Rb2AgNbS4 (Fddd): theory against experiment

### Volume
| source | value | notes |
|---|---|---|
| PET-OMat-S (machine-learned potential) | 31.37 Å³/atom | calculated |
| HSEsol | 29.17 Å³/atom | calculated |
| r²SCAN+rVV10 | 28.91 Å³/atom | calculated |
| r²SCAN+D3(BJ)-ATM | 29.19 Å³/atom | calculated |
| hybrid DFT (HSE06) | 31.02 Å³/atom | calculated |
| PET-MAD-S 1.6 (machine-learned potential) | 30.06 Å³/atom | calculated |
| DFT (r2SCAN) | 30.16 Å³/atom | calculated |
| the RPA on the volume (on PBEsol's orbitals) | 28.98 Å³/atom | calculated |
| DFT (PBEsol) | 28.78 Å³/atom | calculated |
| expt. | 29.60 Å³/atom | diffraction |